First-principles data

At the DFT-PBEsol level, CaScCu2Si2 in P-3m1 (on the lattice of CaScCu2Ga2) shows a density of states within about 0.2 eV of the Fermi level of 0.343 states/eV per atom, a Drude plasma energy (mean over directions) of 3.281 eV, a Drude plasma energy (in the basal plane) of 3.771 eV, a Drude plasma energy (along c) of 1.962 eV, a resistivity times mean free path, ρλ (mean over directions) of 24.09 10⁻¹⁶ Ω m² and a resistivity times mean free path, ρλ (in the basal plane) of 18.86 10⁻¹⁶ Ω m².
According to DFT-r2SCAN, CoFeMn2 in Pmm2, orthorhombic (at 4 GPa) has a density of states within about 0.2 eV of the Fermi level of 1.052 states/eV per atom and a mean Fermi velocity of 2.937 10⁵ m/s.
At the DFT-r2SCAN level, MgSSe2Zn2 in Cmc21, orthorhombic shows a volume of 22.8 Å³/atom.
At the DFT-r2SCAN level, Cu3Au-type MnNi3 (-1.6% (001) biaxial strain) shows a density of states within about 0.2 eV of the Fermi level of 0.484 states/eV per atom, a mean Fermi velocity of 4.640 10⁵ m/s, a spin polarisation near the Fermi level of -22.36 %, a largest spin moment on one atom of 3.588 μB, an energy relative to the unstrained cell of 4.987 meV/atom and a mean in-plane stress, positive in tension of -4.617 GPa. As measured, unstrained MnNi3 (Pm-3m) has an ordered moment of 3.2 μB (for Mn, ordered alloy).
According to DFT-r2SCAN, ordered Sc2Hf0.5Ti0.5In3 in I4/mmm, tetragonal (+1.5% (001) biaxial strain) has a spin polarisation near the Fermi level of 19.49 % and a largest spin moment on one atom of 0.947 μB.
At the r²SCAN+rVV10 level, Br3ClCuRb2 in Amm2, orthorhombic (remark: not the ground state) shows a largest spin moment on one atom of 0.498 μB.
According to MS1, BiNb6Sb in Pm-3, cubic has a density of states within about 0.4 eV of the Fermi level of 0.640 states/eV per atom and an energy of mixing from Nb3Sb and Nb3Bi in the Pm-3n structure of 2.750 meV/atom.
At the DFT-r2SCAN level, HfO3Sn in R3m, rhombohedral (starting from the R3m structure) shows a static dielectric constant of 21.7.
At the DFT (LDA) level, CuGaLa in C2/m, monoclinic shows a calculated band gap of 0.00 eV.
At the r²SCAN+rVV10 level, Cr3Si-type Mo3Pt shows a volume of 15.4 Å³/atom. Measurements on it find a volume of 15.50 Å³/atom (diffraction).
At the DFT-HSE06 level, Mg2Hg2SeS3 in Pm shows a highest zone-centre vibration of the computed cell of 346.1 cm⁻¹ and an energy of mixing from MgHgSe2 and MgHgS2 in the Pmn21 structure of 15.06 meV/atom.
At the DFT-HSE06 level, C2SiZr in P3m1, trigonal (+1.2% (0001) biaxial strain) shows a calculated smallest direct gap of 1.637 eV.
At the DFT-PBEsol level, ordered Mg0.5Cd0.25Zn0.25S in P-4m2, tetragonal shows a lowest optical phonon at the zone centre (negative if imaginary) of 52.37 cm⁻¹, a mean electronic relative permittivity of 5.065, a mean lattice thermal conductivity at 300 K of 9.210 W/(m K), a lattice thermal conductivity across the c axis at 300 K of 10.54 W/(m K), a lattice thermal conductivity along the c axis at 300 K of 6.561 W/(m K) and a mean lattice thermal conductivity at 300 K with a single isotope of each element of 9.501 W/(m K).
According to r²SCAN+rVV10, ordered Sn0.4Si0.5Ge0.1 in Imm2, orthorhombic has a volume of 25.6 Å³/atom.
According to DFT-HSE06, CGe2SiSn4 in Amm2, orthorhombic (uniaxial strain ∥ [100]: -1.6%) has a lowest optical phonon at the zone centre (negative if imaginary) of 45.81 cm⁻¹.
According to PBE0, Au2BaO4 in I41/a, tetragonal has a calculated smallest direct gap of 3.857 eV.